Within GGA-PBEsol, the (100) surface of MnCo5Ga2 (I4/mmm) (10.0 Å film) is found to have a magnetic moment of 1.15 Bohr magnetons per atom.

Within SCAN, the (101) surface plane of tetragonal zinc silicate (I-42m) (8.1 Å film) (remark: doubtful: it includes the strain energy of another functional's geometry) is found to have an E_surf of 0.80 J/m2.

A F atom occupying a N lattice site (F_N) (next to 6 Hf) in trigonal Hf3ZrN2 (P-3m1) (1 in 12) was studied in optPBE-vdW, where its electronic DOS in a window of about ±0.4 eV centered on the Fermi energy equals 0.640 states/eV per atom.

orthorhombic SrCaZnP2 (Cmc21) was studied in HSE06 hybrid DFT, where its computed lowest direct band-gap energy E_dir equals 1.878 eV.

The (100) surface plane of tetragonal Na2SrCoO4 (I-4) (5.7 Å film) was studied in r²SCAN+rVV10, where its magnetic moment equals 0.38 Bohr magnetons per atom.

Within optB88-vdW, C substituting for P in Ta4CoP (P4/mcc) (1 in 4) is found to have an electronic DOS in a window of about ±0.4 eV centered on the Fermi energy of 0.770 states/eV per atom.

Within BEEF-vdW, tetragonal Sr4CaCdPNBi2 (P4mm) is found to have a ΔE_f of -0.79 eV per atom.

The (100) surface plane of orthorhombic YMoO3 (Pnma) (11.8 Å film) was studied in HSE12s (remark: not the ground state), where its computed energy gap equals 1.22 eV.

Within r²SCAN+rVV10, monoclinic TiCr2MnO8 (Cm) is found to have an atomic volume of 11.0 Å³/atom.

Within DD-RSH-CAM, 4H-tin disulfide is found to have a computed largest energy gap near the Fermi level of 2.671 eV and a computed gap between the highest occupied and lowest unoccupied levels of 2.671 eV. Experiment gives it a band gap of 2.22 eV (4-layer polytype, optical absorption).

rhombohedral Ba2BiI (R-3m) was studied in HSE06 hybrid DFT, where its computed lowest direct band-gap energy E_dir equals 1.559 eV and its directionally averaged hole effective mass (harmonic mean) equals 0.561 m0.

monoclinic Zn3GeTe2F6 (C2) was studied in r²SCAN+D3(BJ)+SOC, where its computed largest energy gap near the Fermi level equals 2.176 eV and its computed gap between the highest occupied and lowest unoccupied levels equals 2.176 eV.

The neutral Si vacancy (V_Si) (site 4 of 9) in monoclinic Ge7Si9 (Cm) (48-atom cell, Ge-rich) was studied in r2SCAN meta-GGA (remark: doubtful: a label or description may not fit the structure that was computed), where its formation energy equals 3.85 eV.

Within PET-OMat-S (machine-learned potential), an I atom occupying a Se lattice site (I_Se) (site 3 of 4) in a sheet of PtSSe (1 in 12) is found to have a substitution energy E_sub of 0.72 eV.

The (010) surface plane of orthorhombic Sr3InAlSi2 (Imm2) (7.2 Å film) was studied in HSE12s, where its vacuum work function equals 3.24 eV.

Within GGA-PBEsol, the (100) surface plane of tetragonal CeCoSb2 (P4/nmm) (4.3 Å film) is found to have a largest local magnetic moment (spin contribution) of 0.000 μ_B.